Calculated properties

Sr2MnMgO2Se2 (#8); WC; net magnetic moment μ: 0.00 μB per atom
Zn2ScPd2 (C2/m), on the lattice of Mg2ScPd2; GGA-PBEsol; mean density of states in a window of roughly ±0.2 eV centred on EF: 0.500 states/eV per atom
ScGaAl2N4 (#65); PET-OMat-S (machine-learned potential); atomic volume: 9.6 Å3/atom
ZrTi2Ni3Si3 (#156), +3% biaxial strain in the (0001) plane; MACE-MPA-0 (machine-learned potential); atomic volume: 15.7 Å3/atom
GaAlPAs (#160); GGA-PBEsol (remark: without LO-TO splitting); highest Γ-point phonon frequency: 422 cm^-1
Li2TlGaTe4 (#82); PBEsol+D3; atomic volume: 30.4 Å3/atom
La3RuZn2 (#123), -0.8% biaxial strain in the (001) plane; HISS; calculated E_gap: 0.00 eV
scheelite-type CaMoO4, -1.5% uniaxial strain along [110]; GGA-PBEsol (remark: without LO-TO splitting); highest Γ-point phonon frequency: 881 cm^-1 [observed: unstrained CaMoO4 (I41/a): highest zone-centre phonon = 879 cm⁻¹ (spontaneous Raman)]
HfRuI6 (#162), +1.5% biaxial strain in the (0001) plane, other dimensions held; rVV10; softest optical mode frequency at q = 0 (negative if unstable): -50.31 cm^-1
ZrP2O6F2 (P-3m1); r2SCAN+D3(BJ) (remark: without LO-TO splitting); highest Γ-point phonon frequency: 1157 cm^-1
TiNiCuZn (#216); r²SCAN; room-temperature resistivity: 45.2 μΩ-cm
W2STe3 (#164); B1WC; calculated E_gap: 0.63 eV
Hf2RhAl3 (#166); M06-SX; mean density of states in a window of roughly ±0.2 eV centred on EF: 0.396 states/eV per atom
NiCu (#221); AM05+SOC; calculated E_gap: 0.00 eV
hexagonal GaP, -0.75% biaxial strain in the (10-10) plane; optB88-vdW; atomic volume: 20.5 Å3/atom [observed: unstrained GaP (F-43m): volume = 20.24 Å³/atom (diffraction)]
Sb2Se2Te (#160), -2.4% uniaxial strain along [1-100]; SevenNet-l3i5+D3(BJ) (machine-learned potential); atomic volume: 27.6 Å3/atom [observed: unstrained Sb2Se2Te (R3m): volume = 28.79 Å³/atom (diffraction)]
RhCuTe4 (#10); r²SCAN; softest optical mode frequency at q = 0 (negative if unstable): 59.90 cm^-1
TaNi6Si4 (#187); GGA-PBEsol; mean density of states in a window of roughly ±0.4 eV centred on EF: 0.469 states/eV per atom; Hill shear modulus: 85.16 GPa; E_VRH: 226.2 GPa; elastic constant C11: 310.1 GPa; elastic constant C12: 171.7 GPa; elastic constant C13: 168.4 GPa
SiGe (#160); PET-OMAD-S (machine-learned potential); atomic volume: 21.2 Å3/atom
BaSrMgMoO6 (#216); GGA-PBEsol; atomic volume: 12.6 Å3/atom
Cd2Hg2ZnTe5 (#8); HSE; conduction-band effective mass: 0.06 mₑ
TaTi5C3 (#146); r²SCAN; mean density of states in a window of roughly ±0.2 eV centred on EF: 0.888 states/eV per atom
LuCuSi (#186); HSEsol; atomic volume: 16.9 Å3/atom [observed: LuCuSi (P63/mmc): volume = 17.33 Å³/atom (diffraction)]
Nb2O5 (Fdd2); GGA-PBEsol; calculated E_gap: 3.95 eV [observed: Nb2O5 (U3O8 type): band gap = 3.3 eV]
HfZrNbTe6 (#156); r2SCAN+rVV10; atomic volume: 29.5 Å3/atom
Zr2Cr3Ir (#166); r²SCAN; formation energy per atom: -0.17 eV atom⁻¹
Ni4Sn5Ge3 (#215), +2.4% uniaxial strain along [001]; r²SCAN; E(ε) − E(0): 3.934 meV/atom; applied uniaxial stress (σ > 0 for tension): 2.942 GPa
CoPtNi2N (#123); GGA-PBEsol (remark: not the ground state); unit cell dimension a: 3.789 Å; lattice constant c: 3.673 Å; mass per unit volume: 12.14 g/cm3; mean distance to the closest neighbouring atom: 2.020 Å
Sc4Au4Sn3Ge (#215); HSE12 (remark: doubtful: it includes the strain energy of another functional's geometry); mixing energy relative to ScAuSn and ScAuGe in the F-43m structure: 11.14 meV/atom
Sc2AuIn (P4/mmm), at 2 GPa; HISS (remark: doubtful; without LO-TO splitting); highest Γ-point phonon frequency: 250 cm^-1
VIr2Rh (#123), +2% biaxial strain in the (110) plane; PET-OMAD-S (machine-learned potential); atomic volume: 13.9 Å3/atom
CaPtSiGe2 (#107), +2.4% biaxial strain in the (110) plane; HISS; mean density of states in a window of roughly ±0.2 eV centred on EF: 0.234 states/eV per atom; E(ε) − E(0): 11.33 meV/atom; mean biaxial stress (tension positive): 3.949 GPa